First-principles data

1. ZnSn3O4 (R3m): rev-vdW-DF2 theoretical smallest direct gap 1.482 eV
2. LaZnSn (Ima2): GGA-PBEsol longest distance from Zn to its first shell of neighbours 2.690 Å
3. NiCoSi4 (R-3m), +1.5% uniaxial strain along [0001]: rev-vdW-DF2 theoretical band gap 0.00 eV
4. MoTi4W3Si8 (Pm), +1.6% biaxial strain in the (010) plane, other dimensions held: LAK density of states within about 0.4 eV of the Fermi level 0.587 states/eV per atom
5. Ga3La (Pm-3m): LDA+U highest zone-centre vibration of the computed cell 183.9 cm⁻¹, Poisson's ratio (Hill average) 0.279, longitudinal speed of sound in a polycrystal 4.202 km/s, transverse speed of sound in a polycrystal 2.325 km/s, elastic Debye temperature 281.2 K
6. NiAs-type MoN (P63/mmc), -1.5% uniaxial strain along [1-100]: MACE-MPA-0 (machine-learned potential) energy relative to the unstrained cell 3.802 meV/atom, uniaxial stress, positive in tension -8.232 GPa
7. 1T-PtSe2 (P-3m1), +2.4% biaxial strain in the (0001) plane: DFT-LDA (remark: without LO-TO splitting) highest zone-center phonon frequency 213 cm-1
8. cubic CsGeBr3 (Pm-3m): GW (G0W0 from LDA) theoretical smallest direct gap 1.307 eV
9. NiFeSr2O6 (Fm-3m): DFT-LDA net magnetic moment 0.44 μB/atom; vs measured: SrFe0.5Ni0.5O3 (alloy, Pm-3m): saturation moment per atom 0.36 μB (5 K, SQUID magnetometry)
10. CsCl-type AlCo, +4.5% uniaxial strain along [111]: GGA-PBEsol density of states within about 0.2 eV of the Fermi level 0.448 states/eV per atom, mean Fermi velocity 3.095 10⁵ m/s, energy relative to the unstrained cell 22.29 meV/atom, uniaxial stress, positive in tension 13.30 GPa
11. Co (Fm-3m): GGA-PBE lattice constant a 3.516 Å, density 9.006 g/cm³, mean distance to the nearest neighbour 2.486 Å; vs measured: a = 3.544 Å (β, fcc, 298 K), density 8.8 g/cm³ (fcc, 298 K)
12. Sn2ZnMgO6 (R3): r²SCAN+rVV10 mean electron effective mass 0.27 m_e